pyrite-type cobalt ditelluride was studied in PET-OMAD-S (machine-learned potential), where its volume equals 20 Å³/atom. When CoTe2 (Pnnm) is measured, the volume is 21.60 Å³/atom (diffraction). Within PET-MAD-S 1.6 (machine-learned potential), GaAl3PSbAs2 (Amm2) is found to have a volume of 24 Å³/atom. Within DFT-PBE, orthorhombic ordered AlAs0.75Sb0.25 (#25) is found to have a volume of 25 Å³/atom. layered hexagonal scandium nitride was studied in PET-OMAD-S (machine-learned potential), where its volume equals 13 Å³/atom. Experimentally, ScN (Fm-3m) has a volume of 10.94 Å³/atom (diffraction).